Computed values

formula; symmetry; system; method; remark; result; expt.
(101)-oriented In₄IrCa surface; Pmma; -; DFT (r2SCAN); -; WF 3.81 eV; -
Hg2TeO5; Pna21; wavelength: 248, thickness: 2000, diameter: 50, bias: 3, gap: HSE06, bands: semilocal, electron mobility: 100, permittivity: 15; HSE06, with r2SCAN's spin-orbit correction; with an input set by hand; calculated band gap energy Eg of the photodiode material 1.85 eV; -
Fe₉Ca₄O₁₇; C2; -; hybrid DFT (HSE06); -; calculated VBM–CBM gap 0.00 eV; -
MgAl2O4 spinel; Fd-3m; temperature: 300; Boltzmann equation in PET-MAD, on a structure that the potential relaxed and DFT didn't; -; "off-diagonal fraction κOD/κL at room temperature (phonon Boltzmann transport, MLFF) 3.40 %; relative contribution of four-phonon processes to the scattering of heat-carrying modes at room temperature, from the Boltzmann transport equation with a machine-learned potential 2.6 %; thermal-conductivity-weighted median phonon mean free path at room temperature from the BTE with a machine-learning interatomic potential 68.9 nm; a-axis lattice thermal conductivity at room temperature (BTE, machine-learned potential) 33.57 W/(m·K); lattice contribution to the thermal conductivity along b at room temperature (Boltzmann transport, ML interatomic potential) 33.57 W/(m·K); lattice thermal conductivity along [001] at room temperature obtained by solving the BTE with MLIP force constants 33.57 W/(m·K)"; thermal conductivity = 19 W/(m K) (295 K), thermal conductivity = 14.6 W/(m K) (spinel, 300 K)
Ba2Pd; Pnma; -; DFT (PBEsol); -; "volumetric mass density 6.02 g/cm3; formation energy with respect to competing phases 55 meV atom⁻¹; electronic DOS g(EF) 0.81 per eV per atom"; -
Y3NiGe2; Pnma; (101) surface, no spin; DFT (PBEsol); -; WF 2.98 eV; -
HgTh2N2; I4/mmm; -; r2SCAN, with independent particles; -; "365 nm k value of the film 1.22; 365 nm refractive index (RI) of the film 2.86"; -
InBiS₄; P2/m; -; r2SCAN+rVV10; without scattering by electrons; "r2SCAN phonon thermal conductivity in the a direction at room temperature from Boltzmann transport theory 4.51 W/(m·K); phonon thermal conductivity along b at room temperature from r²SCAN Boltzmann transport calculations 5.38 W/(m·K); phonon thermal conductivity along the c axis at room temperature from r2SCAN Boltzmann transport calculations 0.94 W/(m·K); κL (avg., isotopically pure, 300 K, r2SCAN-BTE) 3.61 W/(m·K); highest principal lattice thermal conductivity (LTC) at room temperature from an r2SCAN phonon BTE calculation 5.38 W/(m·K)"; -
Cd₄MgS₅; I-4; -; Boltzmann equation in r2SCAN+rVV10; -; "r2SCAN BTE coherent share of κ_lat at room temperature 1.44 %; highest-to-lowest directional ratio of lattice thermal conductivity κl at room temperature obtained by solving the BTE with r2SCAN force constants 1.27; lattice thermal conductivity along the least conductive direction at room temperature (BTE, r2SCAN) 5.74 W/(m·K); mean phonon Γ/ω at room temperature (r2SCAN BTE) 1.20 %; r²SCAN+rVV10 κl,avg at room temperature 6.8 W/(m·K)"; -
Re₂W₃Ta₂; I4/mmm; spin-orbit: if heavy; the bands' velocities (r2SCAN, with PBEsol's spin-orbit correction); -; bare plasma frequency from the r2SCAN functional, after any correction for spin-orbit effects 4.06 eV; -
CaAg2Si2; I4/mmm; -; DFT (r2SCAN); -; "λ⟨ω²⟩ 165.8 meV²; ω_log (r2SCAN, with any SOC correction) 19.8 meV"; -
AgInGeSe4; I-4; -; r2SCAN+rVV10; -; "r2SCAN phonon thermal conductivity in the a direction at room temperature from Boltzmann transport theory 2.35 W/(m·K); phonon thermal conductivity along b at room temperature from r²SCAN Boltzmann transport calculations 2.35 W/(m·K); phonon thermal conductivity along the c axis at room temperature from r2SCAN Boltzmann transport calculations 2.14 W/(m·K); MFP below which phonons contribute 50% of κ_lat at room temperature (r²SCAN, BTE) 79.9 nm; κL (avg., isotopically pure, 300 K, r2SCAN-BTE) 2.30 W/(m·K); relative weight of four-phonon processes in the scattering of heat-conducting phonons at room temperature (r2SCAN Boltzmann transport) 14.9 %"; -